corundum-type Mn2O3 (R-3c)
functional: DFT-PBEsol
remark: not the ground state
V/N: 9.4 Å3/atom
observed: Mn2O3 (Ia-3): volume = 10.43 Å³/atom (diffraction)

Cd2Zn3O5 (No. 160)
functional: DFT-PBE
V/N: 14.0 Å3/atom

cesium hexafluorobismuthate (No. 148)
functional: DFT-r2SCAN
V/N: 18.7 Å3/atom
observed: volume = 18.78 Å³/atom (diffraction)

BC2N (No. 25), +3% uniaxial strain along [010]
functional: PET-OMat-S (machine-learned potential)
V/N: 6.1 Å3/atom

Fe3CoPt4Ni4 (Pmm2), +2% uniaxial strain along [100]
functional: EAM (force field)
V/N: 12.0 Å3/atom

Li5TaO5 (No. 12), +1.6% uniaxial strain along [100]
functional: optB88-vdW
V/N: 10.1 Å3/atom

Hf3ZrN2 (No. 38)
functional: DFT-PBEsol
V/N: 15.2 Å3/atom

YZn2 (No. 194)
functional: DFT-PBEsol
V/N: 18.1 Å3/atom

BiTaTe4 (No. 31)
functional: PBE+D3(BJ)
V/N: 30.5 Å3/atom

CsKPtF6 (No. 216), +2% uniaxial strain along [111]
functional: PET-MAD-S 1.6 (machine-learned potential)
V/N: 18.5 Å3/atom

RbLiF2 (No. 15)
functional: PET-MAD-S 1.6 (machine-learned potential)
V/N: 15.6 Å3/atom
observed: volume = 15.92 Å³/atom (diffraction)

Pb2Sn4SSe5 (Cm), -1.5% uniaxial strain along [001]
functional: MACE-MPA-0 (machine-learned potential)
V/N: 28.0 Å3/atom

GeSb2Se4 (No. 119)
functional: DFT-PBEsol
V/N: 25.4 Å3/atom

Ga3N2P (No. 156), -3% biaxial strain in the (0001) plane
functional: DFT-PBEsol
V/N: 13.4 Å3/atom

Na2KTlF6 (No. 225)
functional: SevenNet-l3i5 (machine-learned potential)
V/N: 20.1 Å3/atom

SnSi7 (I-42m)
functional: DFT (LDA)
V/N: 21.4 Å3/atom

ferrous sulfide (No. 129), -0.8% biaxial strain in the (001) plane
functional: PBE+D3(BJ)
V/N: 15.5 Å3/atom
observed: unstrained FeS (P4/nmm): volume = 16.98 Å³/atom (diffraction)

InGa2P3 (No. 119)
functional: DFT-PBEsol
V/N: 21.8 Å3/atom

CaLu2ZrCu4 (R-3m)
functional: DFT-PBE
V/N: 19.7 Å3/atom

Al2PN (P-4m2)
functional: PET-OMAD-S (machine-learned potential)
V/N: 14.8 Å3/atom

PbSi2 (No. 12)
functional: MACE-MPA-0 (machine-learned potential)
V/N: 26.3 Å3/atom

zirconium orthosilicate (No. 65)
functional: WC
V/N: 10.3 Å3/atom
observed: ZrSiO4 (I41/amd): volume = 10.97 Å³/atom (diffraction)

CdHgSeTe (No. 25)
functional: PET-OMAD-S (machine-learned potential)
V/N: 31.4 Å3/atom

dibarium nitride (No. 166)
functional: PET-MAD-S 1.6 (machine-learned potential)
V/N: 34.2 Å3/atom
observed: volume = 35.03 Å³/atom (293 K, diffraction)

Pb3ZrPtSe7 (No. 107)
functional: DFT-PBE
V/N: 28.8 Å3/atom

CsCl-type ZnRh
functional: DFT-PBEsol
V/N: 13.2 Å3/atom

Zn4TeSe3 (No. 215), at 4 GPa
functional: r2SCAN+D3(BJ)
V/N: 22.3 Å3/atom

TaMoN2 (No. 25)
functional: RPBE
V/N: 10.7 Å3/atom

hexagonal ReB2 (P63/mmc), at 6 GPa
functional: SevenNet-l3i5 (machine-learned potential)
V/N: 9.0 Å3/atom
observed: ReB2 (P63/mmc) at ambient pressure: volume = 9.08 Å³/atom (diffraction)

carbon (No. 227), at 8 GPa
functional: DFT-PBEsol
V/N: 5.5 Å3/atom
observed: C (Fd-3m) at ambient pressure: volume = 5.67 Å³/atom (293 K, diffraction)

Ruddlesden–Popper Ba3Zr2O7
functional: optB88-vdW
V/N: 16.5 Å3/atom

α-tin(II) sulfide (No. 62), -1.2% biaxial strain in the (100) plane
functional: rVV10
V/N: 25.5 Å3/atom
observed: unstrained SnS (Pnma): volume = 24.54 Å³/atom (diffraction)